How well do first-principles methods describe Gd2In (P63/mmc)?

Lattice constant c: calculated: GGA-PBEsol 6.664 Å | expt.: 6.756 Å (powder)
Volume: calculated: GGA-PBE 29.21 Å³/atom; MACE-MPA-0 (machine-learned potential) 28.94 Å³/atom; HSE06 29.25 Å³/atom; SevenNet-l3i5 (machine-learned potential) 29.31 Å³/atom; GGA-PBEsol 27.61 Å³/atom; r²SCAN 28.86 Å³/atom; r2SCAN+rVV10 28.35 Å³/atom; PET-OMat-S (machine-learned potential) 29.05 Å³/atom | expt.: 28.57 Å³/atom (diffraction)
Lattice constant a: calculated: GGA-PBEsol 5.357 Å | expt.: 5.413 Å (powder)